Simulation summary

[GGA-PBEsol] NbReS2Te2 [Imm2], (1 1 0) surface plane, 15.3 Å film: computed band gap = 0.00 eV
[GGA-PBEsol] BaGdS2 [C2/m]: lattice constant a = 7.082 Å, lattice constant b = 4.091 Å, lattice constant c = 7.416 Å, density = 5.850 g/cm³, mean distance to the nearest neighbour = 2.875 Å, mean distance from S to its 3 nearest neighbours = 2.800 Å
[HSE] Pd10CdNi [C2/m]: density of states within about 0.4 eV of the Fermi level = 0.563 states/eV per atom, spin polarisation near the Fermi level = -48.99 %, largest spin moment on one atom = 1.599 μB, energy of mixing from Pd5Ni and Pd5Cd in the C2/m structure = -2.843 meV/atom
[LDA] ZrRhCuIn, (110) slab, about 9 Å thick, with Ag for the outermost Cu: work function = 4.08 eV
[r²SCAN] CuSi2P3 [Cc], P-site Se (site 2 of 3), 1 in 18: computed widest gap near the Fermi level = 0.367 eV, computed gap between filled and empty levels = 0.000 eV
[HSE] HgAl3GaSb4Te [Pm]: computed band gap = 1.20 eV
[r2SCAN+rVV10] Pt6Ni5P [Immm] (remark: doubtful: it includes the strain energy of another functional's geometry): energy of formation = -0.13 eV per atom
[rev-vdW-DF2] PdF5 [C2/c]: lattice constant a = 9.304 Å, lattice constant b = 4.848 Å, lattice constant c = 7.079 Å, density = 4.492 g/cm³, mean distance to the nearest neighbour = 1.897 Å, β of the conventional cell = 111.2 °
[optPBE-vdW] scandium orthovanadate [C2/c], vanadium-site Ag, 1 in 4: substitution energy = 11.30 eV
[TASK] TiVCoAl [F-43m] (remark: doubtful): net moment = 0.75 μB per atom
[TM] Ga6PAs3Sb2 [C222], neutral As-on-Ga antisite (next to 2 As and 2 Sb), 24-atom cell: computed gap between filled and empty levels = 0.000 eV
[HSE] ScAu, (110) slab, about 14 Å thick, with Mn for the outermost Sc: net moment = 0.81 μB per atom
[LDA] TiTaNiAu [P4mm], (1 1 0) surface plane, 9.0 Å film: density of states within about 0.2 eV of the Fermi level = 0.848 states/eV per atom
[r2SCAN+rVV10] MnPt2Zn8 [Immm], (0 0 1) surface plane, 10.5 Å film (remark: not the ground state): surface energy = 1.81 J/m²
[GGA-PBEsol] SrAuAg2 [R3m], (11-20) surface plane, 4.7 Å film (remark: doubtful): work function = 4.01 eV
[r2SCAN+SOC] Hf2PtAu [P21/m] (remark: doubtful: it includes the strain energy of another functional's geometry): energy of formation = -0.91 eV per atom
[GGA-PBEsol] PuRu2Si2 [I4/mmm]: net moment = 1.01 μB per atom
[r²SCAN] CaRh6As4 [P-6m2], neutral As vacancy (6-fold site), 33-atom cell: mean outward shift of the defect site's first shell of neighbours = 0.045 Å, largest shift of a host atom = 0.185 Å
[HSE] Ti4ZnGeC2 [P-6m2], (11-20) surface, 6.1 Å film: work function = 3.39 eV
[PET-OMat-S (machine-learned potential)] TaWGeSi3 [P4mm], W-site Zr, 1 in 4: substitution energy = -0.38 eV
[GGA-PBEsol] SrCuIn3 [I4mm], (100) surface, 9.0 Å film (remark: doubtful): density of states within about 0.2 eV of the Fermi level = 0.527 states/eV per atom
[LDA] rock-salt potassium iodide: volume = 39.6 Å³ per atom [measured: volume 43.78 Å³/atom (diffraction)]
[vdW-DF] MgPdCuO4 [Imma], neutral vacant Pd site, 28-atom cell, from the pure elements (remark: doubtful: it includes the strain energy of another functional's geometry): defect formation energy = 3.26 eV
[HSE] Cd2Zn2S3Te [R3m], (11-20) surface plane, 6.1 Å film: computed band gap = 2.69 eV
[LDA] Al3B5N5P3 [Cm]: computed smallest direct gap = 1.925 eV
[r²SCAN] La2Cu3Si [P63/mmc], (10-10) surface, 4.8 Å film: surface energy = 1.01 J/m²
[GGA-PBEsol] 9R perovskite barium metasilicate: hole mass (harmonic mean over directions) = 1.699 m_e
[LDA] AlGeO3 [P-31m]: hole mass (harmonic mean over directions) = 0.660 m_e
[r2SCAN+rVV10] PbAt2 [R-3m], two-dimensional crystal, 1 layer: cleavage energy = 0.20 J/m²
[HISS] NaBa2Ni3O6 [Fmmm], neutral vacant Ba site (8-fold site), 24-atom cell: net spin moment of the cell = 4 μB
[r²SCAN] IrRh4 [I4/m], (1 1 0) surface plane, 4.2 Å film: mean distance to the nearest neighbour = 2.559 Å, distance between the film's outermost nuclei = 3.136 Å, shortest distance between two atoms = 2.550 Å
[r²SCAN] Y6Si2SbTe3 [P-1], neutral Sb-on-Si antisite, 36-atom cell: mean outward shift of the defect site's first shell of neighbours = 0.142 Å, largest shift of a host atom = 0.186 Å